Computed values

Formula	Space group	Case	Theory	Remark	Result	observed
trigonal PtNiTe2	P-3m1, No. 164	[1-100] axis strained uniaxially by -1.5%	DFT-PBEsol	-	DOS within ~0.2 eV of EF 0.639 states/eV per atom	-
cubic CsNbSe3	Pm-3m, No. 221	-	DFT (LDA)	-	DOS within ~0.2 eV of EF 0.442 states/eV per atom	-
cubic TiNbCo4	F-43m, No. 216	(110)-plane biaxial strain: +1.5%	PET-MAD-S 1.6 (machine-learned potential)	-	E_strained − E_unstrained 6.327 meV/atom; mean in-plane stress (negative in compression) 5.433 GPa	-
MoReS4	P-6m2	-	rSCAN	-	DOS within ~0.2 eV of EF 0.557 states/eV per atom	-
hcp Mg	P63/mmc	+1.5% biaxial strain in the (10-10) plane	DFT-PBE	-	DOS within ~0.2 eV of EF 0.412 states/eV per atom; E_strained − E_unstrained 2.753 meV/atom; mean in-plane stress (negative in compression) 0.992 GPa	-
MnFeNi2	Pmmm	-2.4% uniaxial strain along [001]	DFT-PBE	-	net magnetization 1.82 Bohr magnetons per atom	-
B3 zinc(II) oxide	-	+3% biaxial strain parallel to (111), zero out-of-plane strain	DFT-PBEsol	-	computed bandgap 0.45 eV	unstrained ZnO (zinc blende, F-43m): band gap 3.27 eV
SiO2	P6222	-2% biaxial strain in the (0001) plane	PBE+D3(BJ)	-	volume 13.6 Å³ per atom	unstrained SiO2 (P6222): volume 13.23 Å³/atom (diffraction)
orthorhombic HfZrTi2Se8	Pmm2, No. 25	+2% biaxial strain parallel to (001), zero out-of-plane strain	DFT-PBEsol	-	⟨dNN⟩ 2.551 angstrom; distance from selenium to the closest atom in its first coordination shell 2.457 angstrom; maximum distance from Se to its first-shell neighbors 2.686 angstrom	-
tetragonal ScYAlN3	I4mm, No. 107	-	DFT-PBE	-	CBM effective mass 0.23 m_0	-
ScGeSbTe4	R3m	-2% biaxial strain in the (0001) plane	DFT (LDA)	doubtful	DOS within ~0.2 eV of EF 0.098 states/eV per atom	-
orthorhombic NbWO4	Cmmm, No. 65	-	DFT-PBEsol	-	a-axis lattice constant 6.982 angstrom; b-axis lattice constant 7.042 angstrom; c-axis length 2.765 angstrom; density 8.323 g cm⁻³; ⟨dNN⟩ 1.992 angstrom; distance from oxygen to the closest atom in its first coordination shell 1.957 angstrom	-
rhombohedral ScIn2AlO6	R3, No. 146	(0001)-plane biaxial strain: -2.4%	DFT-PBEsol	-	E_strained − E_unstrained 16.21 meV/atom; mean in-plane stress (negative in compression) -9.588 GPa	-
TiAu4	I4/m	-	DFT-PBE	-	volume 17.3 Å³ per atom	-
rhombohedral GaAlAsSb	R3m, No. 160	[0001] axis strained uniaxially by +0.5%	DFT-PBEsol	-	volume 25.8 Å³ per atom	-
orthorhombic Pt2PdSi	Pmc2_1, No. 26	-	DFT-PBEsol	-	DOS within ~0.2 eV of EF 0.438 states/eV per atom	-
orthorhombic lithium disilicate (Li2Si2O5)	Ccc2, No. 37	(001)-plane biaxial strain: +1%	HSE06@PBE	-	computed smallest direct gap 7.143 eV	-
tetragonal lithium orthothiophosphate (Li3PS4)	I-42m, No. 121	[110] axis strained uniaxially by +2%	DFT-PBEsol	-	E_strained − E_unstrained 0.603 meV/atom; uniaxial stress σ (positive in tension) 0.494 GPa	-
rhombohedral Sr3RhFeO6	R-3c, No. 167	-	DFT-r2SCAN	-	net magnetization 0.46 Bohr magnetons per atom	-
orthorhombic Cr2HfZrN4	Cmmm, No. 65	(001)-plane biaxial strain: -4.5%	DFT-PBE	-	volume 10.1 Å³ per atom	-
hexagonal Li6SbBi	P-6m2, No. 187	-	DFT-PBE	-	computed bandgap 0.42 eV	-
tetragonal Zn3SeTe2	I-4m2, No. 119	-	DFT-PBEsol	doubtful	low-frequency dielectric constant 11.4	-
hexagonal gallium(III) nitride (GaN)	P6_3/mmc, No. 194	under 6 GPa	HSE06@PBE	-	computed smallest direct gap 2.822 eV	GaN (wurtzite, P63mc) at ambient pressure: band gap 3.4 eV (at Γ)
monoclinic Sn5O6	P2_1/c, No. 14	[001] axis strained uniaxially by +3.6%	vdW-DF-cx	-	computed smallest direct gap 1.773 eV	-
rhombohedral Y3AlN4	R-3m, No. 166	same cell size and shape as Y3ScN4	DFT-PBE	-	softest optical mode frequency at q = 0 (negative if unstable) 38.71 1/cm	-
Ni2Ge	P63/mmc	on the lattice of Pt2Ge	DFT-PBEsol	-	net magnetization 0.00 Bohr magnetons per atom	-
tetragonal HgSb3	I4/mmm, No. 139	same cell size and shape as HgBi3	DFT-r2SCAN	-	mean Fermi speed 10.07 10⁵ m/s	-
hexagonal caesium antimonide (Cs3Sb)	P6_3/mmc, No. 194	same cell size and shape as Cs3As	DFT-PBE	doubtful: it relaxed to a cell whose proportions differ from the given one's by over 8%	computed bandgap 0.00 eV	unstrained Cs3Sb (alloy, Fd-3m): band gap 1.6 eV (300 K)
W2MoS6	-	two-dimensional crystal, uniaxial strain of +4.8% parallel to the shortest primitive vector, no Poisson relaxation	DFT-PBEsol	-	computed bandgap 1.36 eV	-
TiSi3O8	P-4m2	+2% uniaxial strain along [001]	rigid-ion Morse (force field)	-	volume 18.5 Å³ per atom	-
tetragonal lead(II) bromide (PbBr2)	P4_2/mnm, No. 136	-	DFT-PBEsol	doubtful	CBM effective mass 0.30 m_0	-
WMoSe4	-	two-dimensional crystal, uniaxial strain εxx = +0.8%, x ∥ shortest lattice vector	GFN1-xTB (tight binding)	without LO-TO splitting	top zone-centre optical mode 307 1/cm	-